We ran rigid-ion Morse (force field) on rhombohedral ScAlO3 (space group R3, #146) (-0.5% (0001) biaxial strain) and found that its elastic strain energy is 0.716 meV/atom and its average of the two in-plane principal stresses (tension taken as positive) is -2.293 GPa. When tetragonal Mg2SnSiN4 (space group I-4, #82) is calculated with mBJ, the directionally averaged hole effective mass (harmonic mean) is 1.281 mₑ. When Ir2NbMoO8 (space group Pm) is calculated with GGA-PBE, the atomic volume is 11.4 A^3/atom. We ran GGA-PBE on cubic CuCr4AlTe8 (space group F-43m, #216) (remark: without LO-TO splitting) and found that its top zone-centre optical mode is 281 cm^-1. When monoclinic SnCl4 (space group P2/c, #13) (+0.8% (001) biaxial strain) is calculated with PBE+D3(BJ) (remark: doubtful), the directionally averaged hole effective mass (harmonic mean) is 2.301 mₑ. We ran AM05 on tetragonal La2RuAlO6 (space group I4/m, #87) (uniaxial strain ∥ [001]: +2.4%) and found that its computed E_g is 0.00 eV. When an ultrathin sheet of TiPSe3 is calculated with DFT-LDA (remark: doubtful: it includes the strain energy of another functional's geometry), the formation energy from the elements is -0.53 eV per atom. We ran r2SCAN+rVV10 on monoclinic PtTa2P3F3 (space group Cm, #8) and found that its formation energy from the elements is -1.33 eV per atom. We ran rev-vdW-DF2 on tetragonal CdPbSe2 (space group P4mm, #99) (at p = 2 GPa) and found that its computed E_g is 0.00 eV. When tetragonal BaPd2Bi2 (space group P4/mmm, #123) is calculated with rev-vdW-DF2, the average DOS within approximately ±0.2 eV of the Fermi level is 0.648 states/eV per atom. When orthorhombic IrAgCuIn (space group Pmmm, #47) is calculated with WC, the average DOS within approximately ±0.2 eV of the Fermi level is 0.274 states/eV per atom and the average v_F is 6.718 10⁵ m/s. We ran r2SCANh on monoclinic In6Se7 (space group P21/m, #11) (+2.4% (001) biaxial strain) (remark: doubtful) and found that its computed E_g (direct) is 0.806 eV. As measured, unstrained In6Se7 (P21/m) has a smallest direct gap of 0.77 eV (300 K, microthermoreflectance). When monoclinic ZrGe2SiO8 (space group C2/m, #12) is calculated with DFT-LDA, the average nearest-neighbor distance at the 6-coordinate Zr site is 2.054 Å. We ran GGA-PBEsol on rhombohedral InAlO3 (space group R-3c, #167) and found that its formation energy from the elements is -2.31 eV per atom. We ran PBE+U on Eu3Zn4Si4 (space group Immm) and found that its magnetization M is 1.96 Bohr magnetons per atom. We ran GGA-PBE on MgZn2O3 (space group Cmc21) (-1.5% biaxial strain in the (001) plane) and found that its electron effective mass is 0.23 mₑ. We ran r²SCAN on tetragonal Ca3PbF8 (space group P4/mmm, #123) and found that its directionally averaged hole effective mass (harmonic mean) is 3.111 mₑ. We ran GGA-PBE on tetragonal SrCr2As2 (space group I4/mmm, #139) and found that its average DOS within approximately ±0.2 eV of the Fermi level is 0.689 states/eV per atom and its maximum site-projected spin moment is 2.487 Bohr magnetons. Measurements on it find an ordered moment of 1.9 μB (for Cr, give or take 0.1, at 12 K, by neutron diffraction, on a polycrystal). We ran GFN1-xTB (tight binding) on monoclinic HfSi5N8 (space group Pm, #6) and found that its bulk modulus is 163 GPa. We ran GGA-PBE on trigonal Ag2Al3 (space group P-3m1, #164) (-4.5% uniaxial deformation along [0001], cell otherwise fixed) and found that its average DOS within approximately ±0.2 eV of the Fermi level is 0.334 states/eV per atom, its elastic strain energy is 18.97 meV/atom and its uniaxial tensile stress (negative in compression) is -8.286 GPa. We ran GGA-PBEsol on a sheet of Sb4Ga2Se6Te3 (+4% biaxial strain in its plane) (remark: doubtful) and found that its VBM depth below vacuum is 5.05 eV. When trigonal GdIr2P2 (space group P3221, #154) is calculated with PBE+U, the atomic volume is 18.3 A^3/atom. We ran HSEsol on trigonal Ga2AlSb3 (space group P3m1, #156) (-1% (10-10) biaxial strain) and found that its computed E_g (direct) is 0.736 eV. We ran GGA-PBE on Mg2CaSn2S5 (space group I4/mmm) and found that its computed E_g is 0.00 eV.